Simulation summary

ScZrTi2P2 (I4mm), B substituting for P (next to 4 Sc, 4 Ti and 1 Zr), 1 in 10
functional: DFT-r2SCAN
unit cell dimension a: 3.693 Å
lattice constant c: 14.37 Å
mean dopant-site bond length (CN = 9): 2.597 Å
change in cell volume per atom: -1.106 %

stannite-type Cu2CdSnTe4, cobalt incorporated on the copper sublattice (Co(Cu)), 1/8 substitution
functional: DFT-HSE06
remark: doubtful: the moment doesn't fit the electron count, so bands are partly filled on this k-mesh
computed maximum gap around the Fermi energy: 0.652 eV
computed energy gap between occupied and unoccupied states: 0.000 eV
M_tot per cell: 2.75 μB
maximum local spin moment: 2.530 μB

V2MoGe6 (C222), (001) surface, 19.7 Å film
functional: DFT-PBEsol
average nearest-neighbor distance ⟨dNN⟩: 2.552 Å
slab thickness between the outermost nuclei: 17.89 Å
minimum distance between any two atoms: 2.468 Å

PtPd4Cu4 (I4/mmm), (100) surface, 8.0 Å film
functional: DFT-r2SCAN
surface energy per unit area: 1.73 J/m^2

monoclinic Y2RhSn (No. 11)
functional: DFT-PBEsol
bulk modulus K: 78 GPa

monoclinic Co5Pd4Ni3 (No. 8), neutral cobalt vacancy (V(Co)) (next to 4 Co, 3 Ni and 4 Pd), supercell size: 36 atoms
functional: DFT-r2SCAN
average DOS within approximately ±0.4 eV of the Fermi level: 0.943 states/eV per atom
near-EF spin polarization: -72.06 %
M_tot per cell: 37.38 μB
maximum local spin moment: 2.089 μB

monoclinic RuNi4Al5(100) slab (No. 12), film thickness 11.8 Å
functional: r²SCAN+rVV10
workfunction: 4.41 eV

monoclinic Ca2ZnNAs(010) slab (No. 11), film thickness 3.8 Å
functional: DFT-HSE06
computed direct band gap: 1.092 eV

LaIr2Ge (I41/amd), Si substituting for Ge, 25% Si
functional: rSCAN
average DOS within approximately ±0.4 eV of the Fermi level: 0.370 states/eV per atom

orthorhombic InCu3O2(110) slab (No. 64), film thickness 9.2 Å
functional: DFT-r2SCAN
surface energy per unit area: 0.60 J/m^2

AgPd7Al (Imm2)
functional: DFT-PBEsol
average DOS within approximately ±0.4 eV of the Fermi level: 0.892 states/eV per atom
energy of mixing ΔE_mix (reference states: Pd8Al and Ag8Al, both in space group I4/mmm): -16.02 meV per atom

monoclinic MgAgGaSe3 (No. 8)
functional: PET-MAD-S 1.6+D3(BJ) (machine-learned potential)
formation energy from the elements: -0.81 eV atom⁻¹

trigonal GaAlSeS (No. 156)
functional: HSE06+D3
unit cell dimension a: 3.668 Å
lattice constant c: 8.110 Å
crystal density: 3.651 g/cc
average nearest-neighbor distance ⟨dNN⟩: 2.384 Å
mean Se–neighbor distance (3 nearest neighbors): 2.437 Å

hexagonal NbMoSi (No. 189)
functional: DFT-PBEsol
average DOS within approximately ±0.4 eV of the Fermi level: 0.423 states/eV per atom

monoclinic LuVO4 (No. 13)
functional: HISS
computed direct band gap: 4.235 eV
lab value: LuVO4 (I41/amd): band gap 3.79 eV (normal-incidence reflectance maximum)

tetragonal Mn3GeC (No. 140)
functional: DFT-r2SCAN
average DOS within approximately ±0.4 eV of the Fermi level: 0.466 states/eV per atom
near-EF spin polarization: -8.32 %
maximum local spin moment: 3.241 μB

hexagonal RuRh3 (No. 194)
functional: DFT (LDA)
average DOS within approximately ±0.2 eV of the Fermi level: 1.405 states/eV per atom

hexagonal ordered Hf0.5Ti0.5N(11-20) slab (No. 194), film thickness 4.6 Å
functional: DFT-PBEsol
average DOS within approximately ±0.2 eV of the Fermi level: 0.640 states/eV per atom

orthorhombic Co3Si(100) slab (No. 59), film thickness 7.9 Å
functional: DFT-PBEsol
surface energy per unit area: 2.23 J/m^2

tetragonal CaIrFeGe2 (No. 119)
functional: DFT-PBEsol
formation energy from the elements: -0.51 eV atom⁻¹

L12 CrPt3, zirconium incorporated on the platinum sublattice (Zr(Pt)), 1/24 substitution
functional: DFT-r2SCAN
average DOS within approximately ±0.4 eV of the Fermi level: 0.981 states/eV per atom
near-EF spin polarization: 51.99 %
maximum local spin moment: 3.284 μB

tetragonal Sr2Pd(100) slab (No. 140), film thickness 11.1 Å
functional: DFT-PBEsol
average DOS within approximately ±0.2 eV of the Fermi level: 0.542 states/eV per atom

Ta2MoWSe8 (Pm)
functional: r²SCAN+D3(BJ)
crystal density: 8.303 g/cc
average nearest-neighbor distance ⟨dNN⟩: 2.558 Å
unit cell dimension a: 5.856 Å
unit-cell edge length b: 3.383 Å
lattice constant c: 13.00 Å
β (conventional cell): 98.60 °

monoclinic RbSbO2(001) slab (No. 15), film thickness 7.0 Å
functional: r²SCAN+D3(BJ)-ATM
surface energy per unit area: 0.39 J/m^2

monoclinic FeRu3P4 (No. 5)
functional: DFT-PBEsol
transverse acoustic velocity vT in polycrystalline form: 2.515 km/s
Debye temperature from elastic constants: 361.3 K

Ni2In3 (P-3m1), Au substituting for Ni, 1 in 12
functional: DFT-PBEsol
substitution energy: 0.23 eV

full-Heusler Ba2AuSb, neutral gold on the antimony site (Au(Sb)), supercell size: 32 atoms
functional: r²SCAN+rVV10
remark: doubtful
M_tot per cell: 2 μB

tetragonal LaYAgZn (No. 99)
functional: DFT-HSE06
average DOS within approximately ±0.4 eV of the Fermi level: 0.716 states/eV per atom

CoPt2Ni3 (Cm), (010) surface, 5.3 Å film
functional: DFT-HSE06
remark: doubtful: it includes the strain energy of another functional's geometry
surface energy per unit area: 1.85 J/m^2

SnSi6CGe6 (P1), neutral Ge vacancy (site 2 of 6), 28-atom cell
functional: DFT-r2SCAN
average DOS within approximately ±0.4 eV of the Fermi level: 0.171 states/eV per atom

triclinic MgP4 (No. 2)
functional: DSH
computed maximum gap around the Fermi energy: 1.253 eV
computed energy gap between occupied and unoccupied states: 1.253 eV

monoclinic Ba2In3Bi2(100) slab (No. 12), film thickness 5.8 Å
functional: DFT-r2SCAN
remark: doubtful: it includes the strain energy of another functional's geometry
surface energy per unit area: 0.35 J/m^2